DFT results

Formula & Space group & System & Theory & Remark & Theoretical band gap [eV] & lab value \\
\hline
WMoTe4 & P-6m2 & - & GGA-PBEsol & - & 0.75 & - \\
GeSb$_2$SeTe$_3$ & Cm, No. 8 & -3% biaxial strain in the (010) plane, other dimensions held & SCAN & - & 0.00 & - \\
PbGeSe2Te & - & sheet & LDA & - & 0.00 & - \\
orthorhombic SnSe & Pnma, No. 62 & - & HSE & - & 1.02 & band gap = 0.99 eV (orthorhombic (GeS-type, Pnma), single crystal, 20 K, x-polarised optical absorption) \\
Rb5F4I & P4/mmm & at 1.5 GPa & HSE06@PBE & - & 4.24 & - \\
Cd$_2$ZnF$_6$ & Immm, No. 71 & - & rev-vdW-DF2 & - & 3.00 & - \\
Mn$_2$Ni$_3$Zn & P4/mmm, No. 123 & - & vdW-DF2 & - & 0.00 & - \\
W$_2$S$_3$Se & P3m1, No. 156 & -0.5% biaxial strain in the (0001) plane & GW (G0W0 from PBE) & doubtful & 1.30 & - \\
In$_4$Te$_2$SeS & P3m1, No. 156 & +0.75% biaxial strain in the (0001) plane & HSE06@PBE & - & 0.56 & - \\
KTlTeCl6 & I-4m2 & - & HSE06@PBE & - & 3.01 & - \\
In$_3$P$_2$As & C222$_1$, No. 20 & - & HSE & - & 0.89 & - \\
Zn2Ge3Pb3O8 & P4mm & - & r2SCAN+rVV10 & - & 0.22 & - \\
rhombohedral Al$_4$C$_3$ & - & +3% biaxial strain in the (0001) plane, other dimensions held & r²SCAN & - & 1.66 & unstrained Al4C3 (R-3m): band gap = 3.0 eV (approximate value) \\
Sr$_2$OI$_2$ & Cmmm, No. 65 & - & GGA-PBE & - & 2.52 & - \\
WO$_3$ & P4/nmm, No. 129 & - & HSE & - & 1.65 & WO3 (P21/c): band gap = 2.7 eV \\
SnSi$_3$Ge$_4$ & Amm2, No. 38 & - & WC & - & 0.00 & - \\
Y$_6$InGaN$_8$ & C2/m, No. 12 & - & GGA-PBE & - & 0.88 & - \\
La$_2$Sc$_2$InGa$_2$N$_7$ & Imm2, No. 44 & - & HSE & - & 1.54 & - \\
PdSi & Cmmm, No. 65 & on the lattice of TiSi & SCAN & - & 0.00 & unstrained PdSi (B31, Pnma): band gap = 0 eV (a metal, no gap) \\
ZnSiN2 & P3m1 & at 10 GPa & HSE06+D3(BJ) & - & 2.19 & - \\
HfZrTiN$_3$ & P3m1, No. 156 & - & LAK & - & 0.00 & - \\
LaYAl2O6 & R32 & -1.2% biaxial strain in the (0001) plane & HSE06@PBE & - & 6.58 & - \\
Co$_5$Ni$_3$SiGe$_3$ & P3m1, No. 156 & at 4 GPa & GGA-PBEsol & - & 0.00 & - \\
WHfSi$_2$O$_8$ & Imm2, No. 44 & - & HSE06@PBE & - & 1.47 & - \\
Ni4GeSi & C2/m & on the lattice of Pt4GeSi & GGA-PBE & - & 0.00 & - \\
Cd$_3$HgTe$_4$ & Cm, No. 8 & -0.5% biaxial strain in the (010) plane & HSE06@PBE & - & 1.02 & Cd0.75Hg0.25Te (alloy, F-43m): optical gap = 1.03 eV (film, electrodeposited, annealed at 300 C, optical absorption) \\
Cu$_2$WS$_4$ & - & 2D sheet, +2% uniaxial strain in its plane, at right angles to a shortest lattice vector & HSE & - & 2.55 & - \\
Hg$_2$STe & P$\bar{4}$m2, No. 115 & +1% uniaxial strain along [001] & PBEsol0 & - & 0.57 & - \\
ScAlN$_2$ & P3m1, No. 156 & - & GW (G0W0 from PBE) & - & 4.46 & - \\
cubic Cs$_{2}$I$_{6}$LiSb & Fm-3m & (001) biaxial strain, ε = -0.75% & GGA-PBEsol & - & 1.64 & - \\
KBiHf$_2$O$_6$ & Pmm2, No. 25 & at 7.5 GPa & HSE06@PBE & - & 5.10 & - \\
AlAsO$_4$ & I$\bar{4}$, No. 82 & on the lattice of AlPO4 & PBE0@PBE & - & 7.07 & - \\